Computed values

β-Ge3N4; TPSS (remark: doubtful: it includes the strain energy of another functional's geometry); formation energy: 0.03 eV per atom [measured: Ge3N4 (phase not stated): formation enthalpy -15.7 kcal/mol (298 K)]
CdSnO2 (P4mm, no. 99), pressure: 2 GPa; LDA (VWN); calculated band gap: 0.24 eV
39R-SiC (R3m), +1.5% biaxial strain in the (11-20) plane; MACE-MPA-0 (machine-learned potential); volume: 10.8 Å³ per atom [measured: unstrained SiC (P3m1): volume 10.35 Å³/atom (diffraction)]
rocksalt AlN, pressure: 3 GPa; DFT (r2SCAN); enthalpy relative to the wurtzite structure: 128.4 meV/atom
CoFe (Imma, no. 74), under biaxial strain of +1.6% in the (001) plane, other dimensions fixed; DFT (PBEsol); mean distance to the nearest neighbour: 2.423 Å; shortest distance from Co to its first shell of neighbours: 2.423 Å; longest distance from Co to its first shell of neighbours: 2.832 Å
β-Mn2V2O7 (C2/m), +1% biaxial strain in the (100) plane; PBE+U; largest spin moment on one atom: 4.643 μB; energy relative to the unstrained cell: 0.822 meV/atom; mean in-plane stress, positive in tension: 0.979 GPa [measured: unstrained Mn2V2O7 (alpha, triclinic, P-1): ordered moment 5.19 μB (single crystal, for Mn, 4 K, single-crystal neutron diffraction refinement)]
TaTi2NiSi4 (Pm); PET-OMat-S (machine-learned potential); bulk modulus: 154 GPa
K2TaNbO6 (P4/mmm), +1% biaxial strain in the (001) plane; DFT (PBE); volume: 13.2 Å³ per atom
MoPtS4 (P-6m2, no. 187), +1.6% axial strain in the [11-20] direction; DFT (PBE); calculated band gap: 0.00 eV
Hf2Se3Te (P-3m1), P-3m1 order with 25% unlike pairs; PBE+D3(BJ); density: 7.900 g/cm³; mean distance to the nearest neighbour: 2.698 Å; lattice constant a: 3.745 Å; lattice constant c: 24.97 Å
Co4InTl (P-6m2, no. 187), pressure: 6 GPa; DFT (LDA); density of states within about 0.2 eV of the Fermi level: 1.756 states/eV per atom; spin polarisation near the Fermi level: -65.84 %; largest spin moment on one atom: 1.239 μB
SnO2 (P3_221, no. 154); LAK (remark: doubtful); hole mass (harmonic mean over directions): 4.193 m_e